Computed values

1. MnFePd3Ni3 (P4mm): r2SCAN unit-cell edge length a 3.756 Å, unit-cell edge length c 7.312 Å, mass per unit volume 9.759 g/cc, mean nearest-neighbour distance 2.561 Å, mean Mn–neighbor distance (12 nearest neighbors) 2.613 Å
2. monoclinic strontium pyrovanadate (C2/m, monoclinic): HSE06 unit-cell edge length a 7.584 Å, b lattice parameter 9.752 Å, unit-cell edge length c 5.010 Å
3. orthorhombic LaRh₂P₂ (Fmmm, orthorhombic): r2SCAN unit-cell edge length a 5.940 Å, b lattice parameter 5.943 Å, unit-cell edge length c 19.26 Å
4. orthorhombic Sn₂GeSi (I2₁2₁2₁, orthorhombic): r2SCAN unit-cell edge length a 6.067 Å, b lattice parameter 6.069 Å, unit-cell edge length c 12.05 Å
5. Zn4SSe3 (P-43m), Sb substituting for S, 1 in 4: r2SCAN unit-cell edge length a 5.639 Å, avg. dopant–NN distance (4 neighbors) 2.559 Å, volume change per atom 2.344 %
6. tetragonal TiNi₄ (I4/m, tetragonal): r2SCAN unit-cell edge length a 5.639 Å, unit-cell edge length c 3.550 Å, mass per unit volume 8.315 g/cc, mean nearest-neighbour distance 2.453 Å, shortest interatomic contact 2.434 Å
7. tetragonal dititanium carbide (I4₁/amd, tetragonal), Fe atom occupying a Ti lattice site (Fe_{Ti}), 1 in 16: PBEsol unit-cell edge length a 6.003 Å, unit-cell edge length c 8.475 Å, avg. dopant–NN distance (3 neighbors) 1.937 Å, volume change per atom -2.244 %
8. tetragonal ZrNi₂Si₂ (I4/mmm, tetragonal): r2SCAN unit-cell edge length a 3.750 Å, unit-cell edge length c 9.641 Å [experimental value: a = 3.75, c = 9.68 Å (diffraction)]
9. trigonal In₈N₅As₃ (P3m1, trigonal), Zn atom occupying an In lattice site (Zn_{In}) (site 2 of 8), 1 in 24: r2SCAN unit-cell edge length a 3.772 Å, unit-cell edge length c 25.35 Å, avg. dopant–NN distance (3 neighbors) 2.154 Å, volume change per atom -0.936 %
10. trigonal titanium disilicide (P3₂12, trigonal), Bi atom occupying a Ti lattice site (Bi_{Ti}), 1 in 9: r2SCAN unit-cell edge length a 4.789 Å, unit-cell edge length c 6.673 Å, avg. dopant–NN distance (10 neighbors) 2.922 Å, volume change per atom 5.207 %
11. rocksalt zinc oxide, Y atom occupying a Zn lattice site (Y_{Zn}), 3.7% Y: r2SCAN unit-cell edge length a 4.308 Å, avg. dopant–NN distance (6 neighbors) 2.230 Å, volume change per atom 2.873 %
12. tetragonal Cs₂CuAuBr₆ (I4/mmm, tetragonal), Ba atom occupying a Cs lattice site (Ba_{Cs}), 1 in 8: r2SCAN unit-cell edge length a 7.606 Å, unit-cell edge length c 11.18 Å, avg. dopant–NN distance (12 neighbors) 3.707 Å, volume change per atom -2.873 %
13. orthorhombic Ga₃N₂P (Imm2, orthorhombic), Si atom occupying a P lattice site (Si_{P}), 1 in 5: r2SCAN unit-cell edge length a 3.235 Å, b lattice parameter 10.39 Å, unit-cell edge length c 4.944 Å, avg. dopant–NN distance (4 neighbors) 2.376 Å, volume change per atom -0.430 %
14. L10 NbIr, Pd atom occupying an Ir lattice site (Pd_{Ir}), 1 in 16: r2SCAN unit-cell edge length a 2.857 Å, unit-cell edge length c 3.883 Å, avg. dopant–NN distance (12 neighbors) 2.845 Å, volume change per atom 0.126 %
15. trigonal diplatinum silicide (P31m, trigonal): PBEsol unit-cell edge length a 6.475 Å, unit-cell edge length c 3.562 Å
16. monoclinic Ta₂NbIn₂S₆ (C2, monoclinic), Cl atom occupying a S lattice site (Cl_{S}), 1 in 18: PBEsol unit-cell edge length a 9.925 Å, b lattice parameter 5.731 Å, unit-cell edge length c 8.643 Å, avg. dopant–NN distance (3 neighbors) 2.511 Å, volume change per atom 0.835 %